{"compound": "RuPdP", "space_group": "P4/nmm", "system": "on the lattice of CoPdP", "method": "mBEEF", "computed bandgap [eV]": 0.00}
{"compound": "BaAl2O4 (barium aluminum oxide)", "space_group": "Ama2", "observed": "BaAl2O4 (P63): band gap 5.8 eV (approximate)", "method": "AK13", "computed bandgap [eV]": 6.77}
{"compound": "Rh3Zn2Sb", "space_group": "P-3m1", "method": "HSE06 hybrid DFT", "computed bandgap [eV]": 0.00}
{"compound": "stishovite (SiO2)", "space_group": "P42/mnm", "system": "-1% uniaxial strain along [100]", "observed": "unstrained SiO2 (P42/mnm): optical gap 8.75 eV (single crystal, 290 K, optical absorption threshold)", "method": "DFT (PBEsol)", "computed bandgap [eV]": 5.43}
{"compound": "ZrPbO4", "space_group": "I-4m2", "method": "DFT (PBEsol)", "computed bandgap [eV]": 1.64}
{"compound": "MgPb3Sn2Te6", "space_group": "C2/m", "system": "at 4 GPa", "method": "r2SCAN+D3(BJ)", "computed bandgap [eV]": 0.54}
{"compound": "Heusler Co2MnGa", "system": "[110] axis strained uniaxially by +1.6%", "observed": "unstrained Co2MnGa (Fm-3m): band gap 0 eV (a metal, no gap)", "method": "HSE06 hybrid DFT", "computed bandgap [eV]": 0.00}
{"compound": "SrCaAgAs", "space_group": "F-43m", "method": "HSE06 hybrid DFT", "computed bandgap [eV]": 0.16}
{"compound": "CuYS2", "space_group": "Pnma", "method": "HISS", "computed bandgap [eV]": 2.29}
{"compound": "Ti2ZrMoN4", "space_group": "P-6m2", "method": "r2SCAN+SOC", "computed bandgap [eV]": 0.00}
{"compound": "Th3P4-type trihafnium tetranitride", "system": "[110] axis strained by +3%, remaining dimensions unchanged", "observed": "unstrained Hf3N4 (cubic (c-Hf3N4), I-43d): band gap 1.8 eV", "method": "HSE06 hybrid DFT", "computed bandgap [eV]": 1.93}
{"compound": "Sr2PtAl2Ga", "space_group": "P-6m2", "method": "rSCAN", "computed bandgap [eV]": 0.00}
{"compound": "Hg5SSe4", "space_group": "I-4", "method": "HSE06 hybrid DFT", "computed bandgap [eV]": 0.00}
{"compound": "Ca2RuH6", "space_group": "Fm-3m", "system": "same cell size and shape as Sr2RuH6", "method": "GW (G0W0 from PBE)", "computed bandgap [eV]": 3.68}
{"compound": "NaAgZnSiTe4", "space_group": "I-4", "method": "HSEsol", "computed bandgap [eV]": 2.12}
{"compound": "CdZnSn2Sb4", "space_group": "I-4", "system": "at 4.5 GPa", "method": "Hartree-Fock+SOC", "computed bandgap [eV]": 5.30}